Computed values

compound	symmetry	case	method	result	experiment
4H-gallium(II) selenide	-	nanosheet, thickness 1 layer	HSE06	theoretical energy gap 2.95 eV	GaSe (P63mc): band gap 3.5 eV (film, 1 layer, 77 K, scanning tunnelling spectroscopy)
Pb3S2Se	C2/m	-	PBEsol	formation enthalpy -0.55 eV atom⁻¹	-
tetragonal Sc2PBr3	P4/mmm, No. 123	-	PBE	density of states within about 0.4 eV of the Fermi energy 0.337 states/eV per atom; Hill shear modulus 32.03 GPa; Hill Young's modulus EH 80.34 GPa; c11 120.8 GPa; c12 25.49 GPa; c13 10.24 GPa	-
Heusler LiPd2Ge	Fm-3m, No. 225	(110) slab, 10.6-Å-thick slab	r²SCAN+rVV10	density of states within about 0.2 eV of the Fermi energy 0.424 states/eV per atom	-
LiGaSSe	P3m1	neutral Li vacancy, 36-atom cell	PBE	mean outward NN displacement Δr around the defect -0.011 angstrom; max. displacement of host atoms 0.217 angstrom	-
tetragonal ordered Mg0.2Hg0.8S	I-4m2, No. 119	-	MACE-MPA-0 (machine-learned potential)	lowest optical phonon frequency at Γ (imaginary shown as negative) 22.14 cm⁻¹	-
monoclinic IrCoSi2	P21, No. 4	-	HSEsol	theoretical energy gap 0.00 eV	-
tetragonal ordered MgSn0.5Si0.5N2	I-4, No. 82	(100) slab, 9.4-Å-thick slab	PBEsol	specific surface energy 2.90 J m⁻²	-